DFT results

Within rVV10, CuZnI3Br (P1) is found to have a computed bandgap of 0.00 eV.
wurtzite GaP (P63mc) (-0.8% uniaxial strain along [11-20]) was studied in DFT-HSE06, where its computed Eg^dir equals 2.222 eV. When GaP (wurtzite, P63mc) is measured, the band gap is 2.13 eV (nanostructure, 4 K).